Calculated properties

ZrSc5Ru8In2 (#10) was studied in DFT-PBEsol, where its B0 equals 170 GPa.

strontium mononitride (#12) (+2.25% shear strain between [100] and [010]) was studied in DFT-PBEsol, where its density of states within about 0.2 eV of the Fermi energy equals 0.523 states/eV per atom, its E_strain equals 0.664 meV/atom and its shear stress τ equals 0.454 GPa.

Within PET-MAD-S 1.6 (machine-learned potential), rutile-type tantalum(IV) oxide (+2.25% uniaxial strain along [100], other dimensions held) is found to have an E_strain of 5.655 meV/atom and an axial stress under uniaxial loading (tensile positive) of 6.841 GPa.

Within DFT (LDA), C16H22O8 (P-1) (at 3 GPa) is found to have a reciprocal of the direction-averaged inverse hole effective mass of 1.868 m_0.

Within vdW-DF2, Cu5Zn2Al (#139) is found to have an enthalpy of formation of -0.17 eV per atom.

LaLuSi2 (#38) was studied in hybrid DFT (HSE06), where its enthalpy of formation equals -0.78 eV per atom.

trigonal barium silicide was studied in DFT (r2SCAN), where its volume equals 25.5 A^3/atom. Experiment gives BaSi2 (P-3m1) a volume of 25.20 Å³/atom (diffraction).

Within HSE06+D3, C18H4F4N4S4 (#2) (at 3 GPa) is found to have a calculated smallest direct gap of 2.142 eV and a reciprocal of the direction-averaged inverse hole effective mass of 1.374 m_0.

PtN2O2 (R-3m) was studied in DD-PBE0, where its calculated smallest direct gap equals 4.100 eV and its optical transition energy (median) equals 7.401 eV.

Within DFT-PBEsol, Ti2Ni4InGa (#123) (remark: without LO-TO splitting) is found to have a highest phonon wavenumber at q = 0 (without LO–TO splitting) of 271 cm-1.

Fe3Ir (#71) was studied in MACE-MPA-0 (machine-learned potential), where its B0 equals 198 GPa.

Within hybrid DFT (HSE06), CuSn2Sb3 (#8) (+1% biaxial strain in the (001) plane) is found to have a calculated band gap Eg of 0.00 eV.

Within DFT (r2SCAN), Ag2CuInS4 (Ama2) is found to have a density ρ of 4.955 g/cm3, a ⟨dNN⟩ of 2.371 Å, a lattice parameter a of 7.926 Å, a b of 8.064 Å and a unit cell dimension c of 10.96 Å.

Within hybrid DFT (HSE06), CoCu5 (#65) (at 5 GPa) is found to have a calculated band gap Eg of 0.00 eV.

Ir5Ag (#123) was studied in MACE-MPA-0 (machine-learned potential), where its volume equals 14.9 A^3/atom.

Y2S2Se (Immm) was studied in PET-OMAD-S+D3(BJ) (machine-learned potential), where its VRH shear modulus G equals 26.03 GPa, its isotropic Young's modulus in the Voigt–Reuss–Hill (VRH) scheme equals 66.47 GPa, its frequency of the highest optical mode at Γ in the computed cell equals 315.0 cm-1, its Hill-averaged Poisson ratio equals 0.277, its speed of sound (longitudinal, polycrystalline) equals 4.498 km/s and its shear sound speed (polycrystalline) equals 2.500 km/s.

TiVPtS6 (#8) was studied in rev-vdW-DF2, where its magnetic moment equals 0.11 Bohr magnetons per atom.

TiRh4Zn2Ge (#123) (-2% biaxial strain in the (001) plane) was studied in DFT (r2SCAN), where its volume equals 13.5 A^3/atom.

Within HLE17, strontium dioxide (#62) is found to have a calculated band gap Eg of 3.83 eV.

Within PET-OMat-S (machine-learned potential), Nb2TaVPb4Sb4 (#107) is found to have an enthalpy of formation of 0.27 eV per atom.

Rb2SnCl4 (#12) was studied in PET-OMat-S (machine-learned potential) (remark: doubtful: it relaxed to a cell whose proportions differ from the given one's by over 8%), where its VRH shear modulus G equals 5.23 GPa, its isotropic Young's modulus in the Voigt–Reuss–Hill (VRH) scheme equals 13.43 GPa, its Hill-averaged Poisson ratio equals 0.283, its speed of sound (longitudinal, polycrystalline) equals 2.407 km/s, its shear sound speed (polycrystalline) equals 1.323 km/s and its θD from the mean sound velocity equals 135.2 K.

LaZr (#221) (on the lattice of LaIn) was studied in vdW-DF3-opt2, where its density of states within about 0.2 eV of the Fermi energy equals 1.670 states/eV per atom and its mean Fermi velocity ⟨vF⟩ equals 2.766 10⁵ m/s.

Within DFT (r2SCAN), β-TaNO (at 10 GPa) is found to have an electron effective mass of 0.80 m_0.

Sc6Co3AsP2 (C2) was studied in DFT-PBEsol, where its volume equals 16.3 A^3/atom.

PbSn4O9 (#5) was studied in HSE12s (remark: doubtful: the cell is unstable against strain in DFT), where its VRH shear modulus G equals 31.93 GPa, its isotropic Young's modulus in the Voigt–Reuss–Hill (VRH) scheme equals 85.85 GPa, its Hill-averaged Poisson ratio equals 0.344, its speed of sound (longitudinal, polycrystalline) equals 4.615 km/s, its shear sound speed (polycrystalline) equals 2.249 km/s and its θD from the mean sound velocity equals 301.6 K.

Within PBEsol+U, dicesium cerium hexachloride (#225) is found to have a calculated smallest direct gap of 1.837 eV.

Within hybrid DFT (HSE06), YRu3AlSb (#187) (remark: doubtful) is found to have an enthalpy of formation of -0.46 eV per atom.

Within PET-MAD-S 1.6 (machine-learned potential), Pd4Ag5 (Immm) (+3% biaxial strain in the (100) plane) is found to have a volume of 16.8 A^3/atom.

Within MS1, C6H12N3OP (R3m) (at 8 GPa) is found to have a reciprocal of the direction-averaged inverse hole effective mass of 1.866 m_0.

Within PET-OMAD-S (machine-learned potential), MgZnGe (#194) (remark: without LO-TO splitting) is found to have a highest phonon wavenumber at q = 0 (without LO–TO splitting) of 263 cm-1.

ordered Sc2Te0.75Se2.25 (#5) was studied in SCAN+rVV10 (remark: doubtful: it includes the strain energy of another functional's geometry), where its enthalpy of formation equals -1.78 eV per atom.

Mn2Fe5Zn (#139) was studied in HSE12 (remark: doubtful: it relaxed to a cell whose proportions differ from the given one's by over 8%), where its volume equals 14.3 A^3/atom.